Computed values

Compound; Symmetry; Case; lab value; Method; Remark; Result
C₅MoNb₂W₂; P3m1; V(W)⁰ (site 1 of 2), vs. pure elements, 40 atoms/cell; -; DFT (PBEsol); -; formation energy 6.23 eV
S₅Se₃Sn₃Ti; P1; V(S)⁰ (site 3 of 5), 24-site supercell; -; r2SCAN+D3(BJ); -; "mean outward shift of the defect site's first shell of neighbours 0.042 Å; largest shift of a host atom 0.519 Å"
Sc4RhAu2Ag; R-3m; (10-10) surface, 4.1 Å film; -; r2SCAN+SOC; doubtful; density of states within about 0.2 eV of the Fermi level 1.003 states/eV per atom
VSiSb; P4/nmm; -; -; DFT (r2SCAN); -; "lattice constant a 3.542 Å; lattice constant c 7.806 Å"
CHf₆N; P3̄1c; Cl(C), 16.7% Cl doping; -; DFT (PBEsol); -; density of states within about 0.4 eV of the Fermi level 0.667 states/eV per atom
CoC₄N₂H₈O₄; C2/m; -; volume = 8.70 Å³/atom (120 K, diffraction); r2SCAN+D3(BJ); -; volume 8.5 Å³ per atom
Cl₄GaOTa; C2; two-dimensional (2D) nanosheet, 2L; -; DFT (r2SCAN); -; electron affinity 5.01 eV
La3In2; Immm; -; -; DFT (PBEsol); -; density of states within about 0.4 eV of the Fermi level 0.976 states/eV per atom
ClSbTe; P3m1; V(Cl)⁰, vs. pure elements, 27 atoms/cell; -; rVV10; -; formation energy 2.29 eV
BaGe₇P₁₂; R3̄; Pb(Ge) (6-fold site), 7.14% Pb doping; undoped BaGe7P12 (R-3): band gap = 1.6 eV (powder, diffuse reflectance); hybrid DFT (HSE06); -; "computed widest gap near the Fermi level 1.339 eV; computed gap between filled and empty levels 1.339 eV"
AgInTi(1 0 0) surface; C2/m; d_slab = 21.4 Å; -; hybrid DFT (HSE06); doubtful: it includes the strain energy of another functional's geometry; surface energy 1.14 J/m²
Cu2GeS3; Imm2; (010) surface, 5.5 Å film; -; PET-OMat-S (machine-learned potential); -; surface energy 0.30 J/m²
HfCu2Si2; I4/mmm; (100) surface, 5.5 Å film; -; hybrid DFT (HSE06); -; work function 4.56 eV
La5Ru2Sn; Fmmm; Y substituting for La (4-fold site), 1 in 20; -; DFT (r2SCAN); doubtful: it includes the strain energy of another functional's geometry; substitution energy 0.01 eV
Cu₂La₂O₅(1 0 0) surface; Pbam; d_slab = 10.8 Å; -; r2SCAN+SOC; -; surface energy 1.64 J/m²
Cu₂GeSSe₂; Cm; Ga(Ge), 1 out of 5; -; DFT (r2SCAN); -; "lattice constant a 6.697 Å; lattice constant b 11.60 Å; lattice constant c 3.836 Å; mean distance from the doped site to its 4 nearest neighbours 2.388 Å; change in volume per atom -0.479 %"